DFT results

crystal; symmetry; theory; result; experiment
tetragonal Zr2HfSi2; P4/mbm, tetragonal; r²SCAN; "bare Drude plasma energy 3.37 eV; unscreened plasma energy (minimum over polarisation directions) 3.13 eV; lowest plasmon frequency 17.80 eV; solar absorptance αs (opaque) 48 %; VLT (10 nm film) 26 %; hyperbolic spectral bandwidth Δ(ħω) 0.00 eV"; -
tetragonal Mo5Ta4; I4/mmm, tetragonal; r²SCAN; "bare plasma frequency ωpl 6.34 eV; Fermi velocity vF (rms) 7.25 ×10⁵ m/s; ρλ 9.21 ×10⁻¹⁶ Ω m²; minimum plasma energy ħω_p 5.97 eV; largest intraband plasma frequency 7.03 eV; ρλ product along the best axis 7.34 ×10⁻¹⁶ Ω m²"; -
monoclinic NpPb2AgO8; C2/m, monoclinic; r²SCAN; "magnitude of the Ag spin magnetic moment with spin-orbit coupling 0.19 μ_B; magnitude of the Np spin magnetic moment with spin-orbit coupling 0.85 μ_B"; -
orthorhombic Al9Cu4Sc11; Cmmm, orthorhombic; r²SCAN; "imaginary part of the dielectric constant due to interband transitions at 3 eV 11; imaginary part of the dielectric constant due to interband transitions at 5 eV 7.8"; -
trigonal PtNaRbCl6; P312, trigonal; r2SCAN+rVV10; "electron density-of-states effective mass 12 m0; effective density of states for electrons at T = 300 K 1e+21 cm⁻³; energy separation to the next conduction band 0.03 eV; hole effective mass mp* 6.2 m0; density-of-states mass md* for holes 13 m0; valence band effective density of states Nv at 300 K 1.2e+21 cm⁻³"; -
trigonal U2H2BrCl3; P3m1, trigonal; r2SCAN+rVV10; "U–H nearest-neighbor distance 2.27 Å; U–Cl nearest-neighbor distance 2.88 Å; H–Br nearest-neighbor distance 3.00 Å"; -
Cu6Au2Al; C2/m; r²SCAN; "average Bader volume of Cu 12.2 Å^3; average Bader volume of Au 20.9 Å^3; average Bader volume of Al 6.7 Å^3"; -
SrYZn10; Pmmm; r²SCAN; "stiffness coefficient c44 36.5 GPa; stiffness coefficient c55 56.5 GPa; stiffness coefficient c66 57.8 GPa"; -
orthorhombic V3SrO7; Pmmn, orthorhombic; r2SCAN+U; "stiffness coefficient c44 43.3 GPa; stiffness coefficient c55 1.9 GPa; stiffness coefficient c66 32.4 GPa"; -
triclinic C19H13ClF2N2O2; P-1, triclinic; r2SCAN+rVV10; "H–N nearest-neighbor distance 1.03 Å; C–H nearest-neighbor distance 1.08 Å; C–O nearest-neighbor distance 1.23 Å; C–N nearest-neighbor distance 1.32 Å; C–F nearest-neighbor distance 1.34 Å; C–C nearest-neighbor distance 1.38 Å"; -
triclinic VCsS3; P-1, triclinic; r2SCAN+rVV10; volume 27 Å^3/atom; -
BaRhPtSn2; P4/nmm; r²SCAN; "resistivity × MFP, worst axis 45.1 ×10⁻¹⁶ Ω m²; current spin polarization 7 %"; -
orthorhombic BiSn4In2; Cmmm, orthorhombic; r²SCAN; "n(In 5s) per atom summed over filled states 1.3; normalized first moment of the occupied In 5s projected density of states about EF -4.71 eV; n(In 5p) per atom summed over filled states 1.7; normalized first moment of the occupied In 5p projected density of states about EF -3.62 eV; n(Sn 5s) per atom summed over filled states 1.7; normalized first moment of the occupied Sn 5s projected density of states about EF -6.54 eV"; -
Mg3Al4; R-3m; r²SCAN; bulk modulus B0 50 GPa; -
cubic AuCuMgY; F-43m, cubic; r²SCAN; formation energy -0.5 eV per atom; -
monoclinic sulfuric anhydride; P21/c, monoclinic; r2SCAN+rVV10; average electron effective mass 0.81 m0; -
tetragonal AlGaAg2Se4; I-4, tetragonal; r2SCAN+rVV10; bulk modulus B0 60 GPa; -
YHg2; P6/mmm; r²SCAN; volume 24 Å^3/atom; volume 23.23 Å³/atom (diffraction)
ZrNiAs; P63/mmc; r²SCAN; "bare Drude plasma energy 3.91 eV; unscreened plasma energy (minimum over polarisation directions) 3.60 eV; lowest plasmon frequency 17.98 eV; solar absorptance αs (opaque) 51 %; VLT (10 nm film) 29 %; hyperbolic spectral bandwidth Δ(ħω) 0.00 eV"; -
cubic Zr7Y; Fm-3m, cubic; r²SCAN; "stiffness coefficient c11 104 GPa; stiffness coefficient c12 69.4 GPa; stiffness coefficient c44 46.2 GPa"; -
tetragonal In4RhY5; P4/mmm, tetragonal; r²SCAN; "electric field gradient Vzz at Rh 1.90 ×10²¹ V/m²; (Vxx − Vyy)/Vzz at the Rh site 0.00"; -
cubic Al7MgLa8O24; Pm-3m, cubic; r²SCAN; "bare Drude plasma energy 1.27 eV; lowest plasmon frequency 0.70 eV; energy width of the transparent range above the plasmon 4.32 eV; solar absorptance αs (opaque) 88 %; VLT (10 nm film) 96 %; average interband dielectric loss factor ε″ over the 800–2500 nm band 0.30"; -
triclinic PdCl5; P-1, triclinic; r2SCAN+rVV10; "density-of-states mass md* for holes 2.2 m0; valence band effective density of states Nv at 300 K 8.4e+19 cm⁻³; valence-band separation Ev1 − Ev2 within the VBM spin channel 0.50 eV"; -
trigonal Np2TlK3O9; P-3m1, trigonal; r2SCAN shifted to the HSE06 gap; "long-wavelength refractive index 2.14; high-frequency dielectric constant ε∞ 4.56; real refractive index (589 nm) 2.22; Δn (long-wavelength limit) 0.003; 589 nm birefringence 0.003; constringence 18"; -
rhombohedral Zn3BaFr2F12; R-3m, rhombohedral; r²SCAN; "electric field gradient Vzz at Zn -1.90 ×10²¹ V/m²; (Vxx − Vyy)/Vzz at the Zn site 0.96; absolute value of eQV_zz/h at the zinc nucleus 5.59 MHz; position of the highest-frequency peak in the zinc NQR spectrum 1.49 MHz"; -
orthorhombic HfPdBaSe3; Cmcm, orthorhombic; r2SCAN + spin-orbit coupling; "spin-splitting energy ΔE (VB) 0.00 meV; spin-splitting coefficient αVB 0.00 eV Å; spin splitting of the conduction band 0.00 meV; conduction-band spin-splitting coefficient α 0.00 eV Å"; -
chalcopyrite magnesium germanium diarsenide; -; r²SCAN; "absolute value of eQV_zz/h at the germanium nucleus 2.92 MHz; position of the highest-frequency peak in the germanium NQR spectrum 0.486 MHz; electric field gradient Vzz at As -22.5 ×10²¹ V/m²; (Vxx − Vyy)/Vzz at the As site 0.74; absolute value of eQV_zz/h at the arsenic nucleus 169 MHz; position of the highest-frequency peak in the arsenic NQR spectrum 92.0 MHz"; -
hexagonal In3IrMg3Ge2; P-62m, hexagonal; r²SCAN; "n(Ir 5d) per atom summed over filled states 8.3; normalized first moment of the occupied Ir 5d projected density of states about EF -2.40 eV; n(In 5s) per atom summed over filled states 1.2; normalized first moment of the occupied In 5s projected density of states about EF -5.97 eV; n(In 5p) per atom summed over filled states 2.3; normalized first moment of the occupied In 5p projected density of states about EF -3.72 eV"; -
cubic GaPtMnTi; F-43m, cubic; r²SCAN; "n(Ga 4s) per atom summed over filled states 1.2; normalized first moment of the occupied Ga 4s projected density of states about EF -7.89 eV; n(Ga 4p) per atom summed over filled states 2.8; normalized first moment of the occupied Ga 4p projected density of states about EF -3.98 eV"; -
orthorhombic H2Te2O3F4; Fdd2, orthorhombic; r2SCAN+rVV10; volume 13 Å^3/atom; volume 13.14 Å³/atom (diffraction)
rhombohedral TaFeMg2O6; R3, rhombohedral; r2SCAN+U; magnitude of the Fe spin magnetic moment with spin-orbit coupling 3.95 μ_B; -
KFe2Mo2O10H3; C2/m; r2SCAN+U; "average Bader volume of K 18.6 Å^3; average Bader volume of Fe 9.9 Å^3; average Bader volume of Mo 10.9 Å^3; average Bader volume of O 15.8 Å^3; average Bader volume of H 1.7 Å^3"; -